DFT results

r2SCAN with the RPA's correction gives Co7Mn (Fm-3m) an average vacancy-set energy with RPA correction of 1.51 eV.

r²SCAN gives ZnCa5O6 (C2/m) a ΔEf of -2.90 eV/atom.

the study of doping limits (r2SCAN+rVV10, against HSE06's band edges) predicts that ZnAg2GeSe2S2 (C2) has an n-type dopability limit below the conduction-band minimum (CBM) of 0.434 eV and a Fermi-level limit for hole doping, measured upward from the top of the valence band of 0.00 eV.

r²SCAN gives a (310)-oriented surface of Al8Cu4Dy (I4/mmm) a work function φ of 4.25 eV.

r²SCAN predicts that ZnAs2 (P43212) has a bulk modulus K of 61 GPa. Measurements on ZnAs2 (P21/c) find a bulk modulus of 56 GPa.

r²SCAN gives a (331)-oriented surface of In2RuLi (Fm-3m) a surface energy of 1.01 J m⁻².

r²SCAN gives ericlaxmanite (Cu4O9As2) a modulus of elasticity in shear of 38 GPa and a Young's modulus E of 97 GPa.

r²SCAN predicts that PuCo2B2 (I4/mmm) has an average volume per atom of 12.0 Å³/atom.

r2SCAN+rVV10 predicts that Sn4PtNi2 (R-3m) has an average volume per atom of 18.9 Å³/atom.

PET-MAD, by classical dynamics gives CuZr4N2 (Cmcm) (temperature: 1600) a mean linear thermal expansion coefficient from 300 to 1600 K by molecular dynamics with a universal interatomic potential of 9.8 10⁻⁶/K.

r2SCAN+U (on a learned potential's structures, which DFT didn't relax again where its forces were small, with any size correction from that potential's own relaxations) predicts that VO2(B) (C2/m) has a hydrogen interstitial migration energy along the most favorable pathway of 0.881 eV.

r²SCAN predicts that a (021)-oriented surface of Ti5As3 (Pnma) has a surface energy of 1.52 J m⁻².

r²SCAN gives NaCl-type ZrS an average volume per atom of 17.8 Å³/atom. In the lab, ZrS (P4/nmm) shows a volume of 19.88 Å³/atom (diffraction).

r2SCAN0 predicts that zircon-type HfSiO4 has a magnetization M of 0.00 μB/atom.

r²SCAN gives a (100)-oriented surface of AgPd5P (P4/mmm) a surface energy of 1.43 J m⁻².

HSE gives Ir8SbAs23 (Pm) a calculated band gap Eg of 0.70 eV.

r²SCAN predicts that TiVCu2 (P4/nmm) has a modulus of elasticity in shear of 54 GPa and a Young's modulus E of 146 GPa.

HSE06+D3 gives BiSbTeSe2 (R3m) a calculated min. direct gap of 0.52 eV, a calculated band gap with SOC of 0.30 eV, a crystallographic density Dx of 7.35 g/cc and an energy above the convex hull of competing phases of -3 meV per atom. In the lab, BiSbTeSe2 (alloy, R-3m) shows a band gap of 0.26 eV (5 K, onset of infrared transmittance). In the lab, BiSbTeSe2 (tetradymite solid solution, R-3m) shows a band gap of 0.3 eV (77 K, scanning tunneling spectroscopy).

r2SCAN+rVV10 gives Sr4Ba3O7 (Immm) a crystallographic density Dx of 5.53 g/cc, an energy above the convex hull of competing phases of 37 meV per atom and a cohesive energy of 5.36 eV/atom.

r2SCAN+rVV10 predicts that Ca5Ge2N6 (C2/c) has a modulus of elasticity in shear of 44 GPa and a Young's modulus E of 114 GPa.

HSE predicts that CoCu2Sr2O2S2 (I4/mmm) has a calculated band gap Eg of 2.60 eV.

r2SCAN+DMFT at 600 K predicts that NiWO4 (P2/c) (double counting: following, kelvin: 600) has a magnetic-ion character at the poorer band edge in DMFT, set to 0 if gapless or if a wide band determines the gap of 4 %.

r²SCAN predicts that Au5Ga2 (Pnma) has a crystallographic density Dx of 14.49 g/cc, an energy above the convex hull of competing phases of 20 meV per atom, a cohesive energy of 3.34 eV/atom and a DOS at the Fermi level of 0.28 per eV per atom.

r²SCAN predicts that Ga2MgTb2 (P4/mbm) (remark: 4f moments left out) has a magnetization M of 0.00 μB/atom.

r²SCAN gives Hf5CaRa4O15 (R-3m) a magnetization M of 0.00 μB/atom.

RPBE gives a (101)-oriented surface of PdCaSb (Pnma) (slab: large) a RPBE-calculated adsorption energy E_ads for OCH3 of -0.92 eV.

r²SCAN predicts that Sn3Zn2Ca3 (Cmcm) has an average volume per atom of 25.5 Å³/atom.

r²SCAN predicts that GaCa6N5 (P63/mcm) has a modulus of elasticity in shear of 34 GPa and a Young's modulus E of 89 GPa.

r2SCAN+rVV10 predicts that half-Heusler TiPtSn (F-43m) has a ΔEf of -0.93 eV/atom.

r²SCAN gives Pd12Mn3Nb (P4/mmm) a bulk modulus K of 172 GPa.

r²SCAN gives a (21-31)-oriented surface of CaCu5-type Fe5Th a surface energy of 2.06 J m⁻².

RPBE predicts that a (10-12)-oriented surface of CuHoGe (P63mc) has an Ead of H using RPBE of -0.90 eV, an Ead of S using RPBE of -2.82 eV and a ΔE_H* − ΔE_S* (RPBE) of 1.91 eV.